Calculated properties

compound & space group & case & theory & remark & result & experiment \\
\hline
NaCl-type CsI & - & ε$_{biax}$ = +3% in the (001) plane, all other strains zero & r2SCAN & - & hole mass (harmonic mean over directions) 1.480 m_e; energy relative to the unstrained cell 7.227 meV/atom; mean in-plane stress, positive in tension 0.626 GPa & - \\
INaO$_{4}$ & I4$_{1}$/a, no. 88 & +1.2% [110] uniaxial strain & LDA & - & lowest optical phonon at the zone centre (negative if imaginary) 94.04 cm⁻¹ & - \\
GaP$_{2}$Y & P-4m2, no. 115 & - & PBE & - & volume 26.0 Å³/atom & - \\
B-O$_{5}$Ta$_{2}$ & - & +4.5% [001]/[010] shear strain & HSE06@PBE & - & calculated band gap 4.99 eV & unstrained O5Ta2 (phase not stated): band gap 4.0 eV \\
ordered W$_{0.25}$Mo$_{0.75}$ & P-1, no. 2 & - & EAM (force field) & - & volume 15.8 Å³/atom & - \\
MgO$_{3}$Si ilmenite & - & -1% [0001] uniaxial strain & r²SCAN+rVV10 & - & volume 8.6 Å³/atom & unstrained MgO3Si (R-3): volume 8.75 Å³/atom (diffraction) \\
ordered HfW$_{0.5}$Mo$_{0.5}$N$_{2}$ & C2/m, no. 12 & - & PBEsol & - & formation energy -1.03 eV/atom & - \\
F$_{3}$In & R-3c, no. 167 & - & PBE0 & - & calculated smallest direct gap 6.916 eV & band gap 8.2 eV \\
beta-MoSi$_{2}$ & - & ε$_{biax}$ = +3% in the (0001) plane & PBEsol & without LO-TO splitting & highest zone-center phonon 423 cm-1 & unstrained MoSi2 (I4/mmm): highest zone-centre phonon 440 cm⁻¹ (Raman scattering) \\
Rb2MnCu3F10 & P-1 & - & r2SCAN & - & largest spin moment on one atom 4.490 μB & - \\
CNb & F-43m, no. 216 & P = 10 GPa & PBEsol & - & calculated band gap 0.00 eV & CNb (Fm-3m) at ambient pressure: band gap 0 eV (a metal, no gap) \\
Co$_{2}$Ge$_{4}$NiPd & Pm, no. 6 & -1% [010] uniaxial strain & PET-OMat-S (machine-learned potential) & - & volume 14.2 Å³/atom & - \\